Simulation summary

According to r²SCAN+U, monoclinic BeAl2VO6 (space group P2_1/c) has a calculated least direct gap of 1.45 eV. According to r²SCAN+U, CoTcO3 (space group R-3) has a calculated least direct gap of 2.69 eV. According to r²SCAN+rVV10, LaSnTaO6 (space group P21/m) has a calculated least direct gap of 4.15 eV. At the HSE06 level, YCu3O3 (space group Pnna) shows a calculated least direct gap of 2.97 eV and a density of 5.69 g/cm³. According to r²SCAN+rVV10, orthorhombic La2NiSnS6 (space group Pmn2_1) has a calculated least direct gap of 1.01 eV. According to HSE06, AlV2O4 (space group I41md) has a calculated least direct gap of 1.54 eV, a density of 4.58 g/cm³ and an energy above competing phases of -44 meV/atom. At the r²SCAN+U level, monoclinic La2CuAlO6 (space group P2_1/c) shows a calculated least direct gap of 1.15 eV. At the HSE06 level, orthorhombic LiSnPS (space group Pca2_1) shows a calculated least direct gap of 2.70 eV. According to r2SCAN, tetragonal Cu2ZnI4 (space group I-42m) has a calculated least direct gap of 2.13 eV. Measurements on Cu2ZnI4 (I-42m) find a band gap of 3.1 eV (film, optical absorption). At the HSE06 level, antiperovskite Ca3SnO shows a calculated least direct gap of 0.37 eV. According to HSE06, triclinic boron trioxide (space group P1) has a calculated least direct gap of 8.47 eV. At the r2SCAN level, tetragonal La4NiTi2N7 (space group I4mm) shows a calculated least direct gap of 0.05 eV and a calculated band gap with spin-orbit coupling of 0.06 eV.